Simulation summary

Task: estimate the rigid-ion Morse (force field) result for rutile germania in P4₂/mnm (remark: without LO-TO splitting).
Answer: highest zone-center phonon frequency 974 cm⁻¹
Experiment gives it a highest zone-centre phonon of 870 cm⁻¹ (rutile, single crystal, B2g, Raman).

Q: What does PBE give for zinc tin nitride (ZnSnN₂) in R3m (remark: without LO-TO splitting)?
A: The highest zone-center phonon frequency is 602 cm⁻¹.

Q: What does r2SCAN give for w-boron nitride (+1% uniaxial strain along [0001]) (remark: without LO-TO splitting)?
A: The highest zone-center phonon frequency is 1138 cm⁻¹.
Experimentally, unstrained BN (hexagonal layered (h-BN), P63/mmc) has a highest zone-centre phonon of 1365 cm⁻¹ (powder, Raman spectroscopy).

Task: estimate the PET-OMat-S (machine-learned potential) result for As1 Cr1 Lu1 S1 in P4/nmm (remark: doubtful: it relaxed to a cell whose proportions differ from the given one's by over 8%; without LO-TO splitting).
Answer: highest zone-center phonon frequency 342 cm⁻¹

Q: What does PBE+D3(BJ) give for Br8 Sb1 V1 in P2 (remark: without LO-TO splitting)?
A: The highest zone-center phonon frequency is 294 cm⁻¹.

Q: What does PET-OMAD-S (machine-learned potential) give for Ge1 Si5 in I4̄m2 (at 1 GPa) (remark: without LO-TO splitting)?
A: The highest zone-center phonon frequency is 499 cm⁻¹.

Q: What does PBEsol give for Al3 Co1 in Pm3̄m (-3% uniaxial strain along [111]) (remark: without LO-TO splitting)?
A: The highest zone-center phonon frequency is 433 cm⁻¹.

Q: What does CHGNet 0.3.0 (machine-learned potential) give for α-germanium monotelluride (remark: without LO-TO splitting)?
A: The highest zone-center phonon frequency is 47 cm⁻¹.
As measured, it has a highest zone-centre phonon of 123 cm⁻¹ (rhombohedral, A1 mode, Raman).

Q: What does PBE+D3(BJ) give for S1 Te1 W1 in P3̄m1 (remark: without LO-TO splitting)?
A: The highest zone-center phonon frequency is 400 cm⁻¹.

Q: What does MACE-MPA-0 (machine-learned potential) give for Hf2 O10 Zr3 in C2/m (remark: without LO-TO splitting)?
A: The highest zone-center phonon frequency is 647 cm⁻¹.

Q: What does PET-OMat-S (machine-learned potential) give for In4 S1 Se2 Te1 in Fmm2 (remark: without LO-TO splitting)?
A: The highest zone-center phonon frequency is 275 cm⁻¹.

Q: What does rigid-ion Morse (force field) give for ZrTi3O8 in P2 (remark: without LO-TO splitting)?
A: The highest zone-center phonon frequency is 880 cm⁻¹.

Task: estimate the PBE+D3(BJ) result for Ga1 In1 Te2 in R3m (remark: without LO-TO splitting).
Answer: highest zone-center phonon frequency 241 cm⁻¹

Q: What does PBE+D3(BJ) give for Hf1 S1 Se1 in P2₁/m (-0.8% uniaxial strain along [001]) (remark: without LO-TO splitting)?
A: The highest zone-center phonon frequency is 313 cm⁻¹.

Task: estimate the MACE-MPA-0 (machine-learned potential) result for Si4 Ti1 W1 in F222 (remark: without LO-TO splitting).
Answer: highest zone-center phonon frequency 391 cm⁻¹

Q: What does r2SCAN+rVV10 give for Ga1 In1 S2 in P6₃mc (on the lattice of InGaSe2) (remark: without LO-TO splitting)?
A: The highest zone-center phonon frequency is 298 cm⁻¹.

Task: estimate the SevenNet-l3i5+D3(BJ) (machine-learned potential) result for In2 S1 Se1 in R3m (+2.25% shear strain between [1-100] and [0001]) (remark: without LO-TO splitting).
Answer: highest zone-center phonon frequency 263 cm⁻¹

Task: estimate the PBEsol result for Au1 Pd1 Sn8 in C222 (remark: without LO-TO splitting).
Answer: highest zone-center phonon frequency 158 cm⁻¹

Task: estimate the PET-MAD-S 1.6 (machine-learned potential) result for Si8 Ta1 Ti2 Zr1 in Amm2 (remark: without LO-TO splitting).
Answer: highest zone-center phonon frequency 461 cm⁻¹

Q: What does PBE give for rock-salt lithium chloride (+2% uniaxial strain along [111]) (remark: without LO-TO splitting)?
A: The highest zone-center phonon frequency is 170 cm⁻¹.
In experiments on LiCl (Fm-3m), the highest zone-centre phonon is 201 cm⁻¹ (film, far-infrared transmission).

Task: estimate the PET-OMat-S (machine-learned potential) result for Nb3 P4 Ta1 in C2/m (remark: without LO-TO splitting).
Answer: highest zone-center phonon frequency 408 cm⁻¹

Task: estimate the r2SCAN+D3(BJ) result for C2 Nb3 V1 in P3m1 (remark: without LO-TO splitting).
Answer: highest zone-center phonon frequency 640 cm⁻¹

Task: estimate the PBEsol result for defect chalcopyrite zinc gallium selenide in I4̄ (+2% biaxial strain in the (001) plane) (remark: without LO-TO splitting).
Answer: highest zone-center phonon frequency 246 cm⁻¹
In the lab, unstrained ZnGa2Se4 (I-4) shows a highest zone-centre phonon of 259 cm⁻¹ (room-temperature Raman).

Task: estimate the PET-OMat-S (machine-learned potential) result for TaSiC2 in P63mc (remark: without LO-TO splitting).
Answer: highest zone-center phonon frequency 722 cm⁻¹